compound	symmetry	system	experiment	method	remark	result
monoclinic scandium orthotantalate (ScTaO4)	P21	under uniaxial strain of +1% in the [100] direction, other dimensions fixed	-	DFT-PBE	-	mean nearest-neighbour (NN) spacing 2.031 Å; shortest O–neighbor distance in the first coordination shell 1.961 Å; d_max from O to its first coordination shell 2.237 Å
tetragonal Ta2Nb2CuAgAl10	I4/mmm	+1% (001) biaxial strain	-	DFT-PBE	-	a-axis length 5.537 Å; c-axis lattice parameter 17.16 Å; volumetric mass density 6.242 g/cc; mean nearest-neighbour (NN) spacing 2.754 Å; shortest Nb–neighbor distance in the first coordination shell 2.769 Å; d_max from Nb to its first coordination shell 2.962 Å
stannous telluride (SnTe)	-	free-standing 2D crystal	-	PET-OMAD-S (machine-learned potential)	-	mean in-plane stiffness (2D Young's modulus) 36.26 N/m
HfZrGe2O8	P-4m2	-	-	DFT-PBE	-	CBM effective mass 0.25 m_e
wurtzite indium monoantimonide	-	[1-100]–[11-20] shear strain: +1.5%	-	DFT-PBE	-	strain energy 0.404 meV/atom; shear stress τ 0.266 GPa
WHfTe4	-	free-standing 2D crystal, keeping the WMoTe4 lattice	-	DFT-PBE	-	workfunction 4.8 eV
rhombohedral elemental antimony	-	-	volume = 29.96 Å³/atom (4 K, diffraction)	DFT (r2SCAN)	-	mean atomic volume 31 Å^3/atom
orthorhombic Sr2Zr2P3Cl3	Amm2	pressure: 0.5 GPa	-	DFT-PBE	doubtful	density of states within about 0.2 eV of the Fermi energy 0.102 states/eV per atom